r2SCAN meta-GGA predicts that ordered YI0.5Cl0.5O3 in No. 18 has an atomic volume of 14.5 Å³/atom.

r2SCAN meta-GGA gives SnAu5 in No. 155 an atomic volume of 18.4 Å³/atom. Experimentally, it has a volume of 17.88 Å³/atom (diffraction).

DFT (PBEsol) gives YH in P-3m1 an atomic volume of 16.9 Å³/atom.

r2SCAN meta-GGA predicts that Fe (iron) in No. 229 (non-spin-polarized) has an atomic volume of 10.2 Å³/atom. When Fe (Im-3m) is measured, the volume is 11.77 Å³/atom (300 K, diffraction).